Calculated properties

crystal & symmetry & theory & energy of formation [eV/atom] & measured \\
\hline
Y$_2$NiGaSn$_5$ & Amm2, #38 & DFT (PBEsol) & -0.52 & - \\
B$_4$C & Cm, #8 & DFT (r2SCAN) & -0.13 & B4C (R-3m): formation enthalpy -17.1 kcal/mol (298 K) \\
Bi$_3$(Se$_2$O$_5$)(SeO$_3$)$_3$F & P2$_1$, #4 & DFT (r2SCAN) & -1.10 & - \\
Y$_3$Co$_2$Ga$_9$ & Immm, #71 & DFT (r2SCAN) & -0.54 & - \\
Ag2CuPSe4 & I-4 & r2SCANh & -0.21 & - \\
Cu$_{16}$CoIn$_7$O$_{32}$ & P1, #1 & r2SCAN+U & -1.07 & - \\
Zr$_5$Al$_3$ & P6$_3$/mcm, #193 & r2SCAN+rVV10 & -0.39 & Zr5Al3 (I4/mcm): formation enthalpy -384 kJ/mol (Knudsen effusion) \\
Sc$_{11}$RhW$_{12}$O$_{48}$ & P2/m, #10 & r2SCAN+U & -2.81 & - \\